LDA predicts that tetragonal Hf₄TiN₅ (I4/mmm) (+0.5% biaxial strain in the (001) plane) has a cell volume per atom of 10.9 Å3/atom.
In experiments on unstrained TiSe2 (P-3m1), the volume is 21.60 Å³/atom (diffraction). LDA gives 1T-TiSe2 (P-3m1) (-2.4% biaxial strain in the (0001) plane) a cell volume per atom of 19.5 Å3/atom.
MACE-MPA-0 (machine-learned potential) predicts that orthorhombic ZrTiSi₂ (Cmmm) has a cell volume per atom of 16.4 Å3/atom.
When unstrained CaHBr (P4/nmm) is measured, the volume is 19.62 Å³/atom (diffraction). revPBE+D3(BJ) predicts that CaHBr (P4/nmm) (+1% biaxial strain in the (001) plane) (remark: doubtful: it relaxed to a cell whose proportions differ from the given one's by over 8%) has a cell volume per atom of 18.3 Å3/atom.
PBEsol predicts that monoclinic Ge₂Sb₂Te₅ (Cm) (-2% biaxial strain in the (001) plane) has a cell volume per atom of 29.0 Å3/atom.
PBE predicts that TaNbCN (P4/mmm) (+4.5% uniaxial strain along [001]) has a cell volume per atom of 11.3 Å3/atom.
PBEsol gives HfCo6Ge6 (P6/mmm) (+1% uniaxial strain along [11-20]) a cell volume per atom of 12.8 Å3/atom.
LDA gives tetragonal WS₃ (I4/mcm) (at 3 GPa) a cell volume per atom of 20.1 Å3/atom.
PBE predicts that monoclinic HfNbGe₂Si₂ (C2) (+0.5% uniaxial strain along [010]) has a cell volume per atom of 16.4 Å3/atom.
PBEsol predicts that InGa4AlAs6 (P3m1) (-1% uniaxial strain along [0001]) has a cell volume per atom of 23.4 Å3/atom.
rSCAN predicts that orthorhombic Ga₃AlP₄ (Amm2) (at 4.5 GPa) has a cell volume per atom of 19.6 Å3/atom.
When AuTe2Cl (Cmcm) at ambient pressure is measured, the volume is 26.16 Å³/atom (diffraction). PBE gives orthorhombic AuTe₂Cl (Cmcm) (at 1.5 GPa) a cell volume per atom of 27.0 Å3/atom.